compound & symmetry & case & method & remark & result & lab value \\
\hline
orthorhombic AgPdSrLa & Amm2 & - & HSE03 & - & computed band gap E_g 0.0 eV & - \\
orthorhombic LiNa₃Cl₄ & Imm2 & - & AM05 & - & average high-frequency dielectric constant 2.270; zero-frequency electronic refractive index (directional average) 1.506 & - \\
rhombohedral AgPt₄ & R-3m & - & DFT (PBEsol) & - & minimum optical phonon frequency ω_min at the Γ point (imaginary modes negative) 35.75 cm-1 & - \\
AgCuCdSiSe4 & I-4 & - & SCAN+rVV10 & - & hole effective mass (harmonic mean over directions) 0.263 m_e & - \\
orthorhombic Zn₃Pd₂NiSc₆ & Cmmm & - & hybrid DFT (HSE06) & - & longitudinal wave velocity of the polycrystalline aggregate 5.356 km s⁻¹; speed of sound (shear waves, polycrystal) 3.015 km s⁻¹; Debye temperature (elastic) 380.5 K & - \\
rhombohedral SnInCu & R-3m & - & DFT (r2SCAN) & - & cell volume per atom 21 Å^3/atom & - \\
monoclinic CdCu₂SiS₃Se & Cm & - & DFT (PBEsol) & - & hole effective mass (harmonic mean over directions) 0.412 m_e; Voigt–Reuss–Hill shear modulus 29.36 GPa; E_VRH 78.62 GPa; Poisson's ratio (Hill) 0.339; longitudinal wave velocity of the polycrystalline aggregate 5.043 km s⁻¹ & - \\
GaAl3As2BiSb & Cm & - & WC & - & formation energy -0.2 eV/atom & - \\
cubic Cd₂Cu & Fm-3m & - & DFT (PBEsol) & - & cell volume per atom 19 Å^3/atom & - \\
rhombohedral SnPb₃O₆ & R-3 & - & TASK & - & computed band gap E_g 1.4 eV & - \\
trigonal Zn₂Cd₃MgSe₆ & P3m1 & - & DFT (PBEsol) & - & cell volume per atom 26 Å^3/atom & - \\
monoclinic AlIn₂As₂P & Cm & - & HLE17 & - & hole effective mass (harmonic mean over directions) 0.172 m_e & - \\
ScAgCd2 & Fm-3m & +0.8% biaxial strain in the (111) plane & HSEsol & - & electronic density of states near the Fermi level (within about 0.2 eV) 0.376 states/eV per atom; ⟨v_F⟩ 6.788 10⁵ m/s; elastic strain energy 1.441 meV per atom; mean biaxial stress (tension positive) 1.484 GPa & - \\
rhombohedral Zn₃CaSe₃Te & R3m & - & hybrid DFT (HSE06) & without LO-TO splitting & top zone-centre optical mode 259 cm-1 & - \\
orthorhombic BiTa₅ & Cmmm & - & WC & - & cell volume per atom 19 Å^3/atom & - \\
rhombohedral AlN & R3m & pressurized to 5 GPa & DFT (r2SCAN) & - & cell volume per atom 10 Å^3/atom & AlN (P63mc) at ambient pressure: volume = 10.43 Å³/atom (diffraction) \\
orthorhombic CoSe₂ & Pnnm & lattice fixed to that of CoTe₂ & DFT (PBEsol) & - & spin polarization near the Fermi level 9.22 %; maximum site-projected spin moment 0.924 μB & - \\
Ba3In2As3P & C2 & - & DFT (PBEsol) & - & effective mass of electrons 0.16 m_e & - \\
orthorhombic Ta₂NbGe₂Si₄ & C222 & - & OFR2 & - & cell volume per atom 15 Å^3/atom & - \\
AlB2-type NbB₂ & - & -0.8% (10-10) biaxial strain & DFT (PBEsol) & - & cell volume per atom 9 Å^3/atom & - \\
orthorhombic AlGa₄As₂P₃ & Imm2 & - & DFT (r2SCAN) & - & effective mass of electrons 0.32 m_e & - \\
rhombohedral Sr₂LiO₆I & R-3 & - & r2SCAN+D4 & - & cell volume per atom 12 Å^3/atom & - \\
Sr2PtO4 & Cmmm & - & DD-r2SCANH & - & computed band gap E_g 3.5 eV & - \\
Sr5Ga & P4/mmm & - & hybrid DFT (HSE06) & doubtful: it includes the strain energy of another functional's geometry & formation energy -0.1 eV/atom & - \\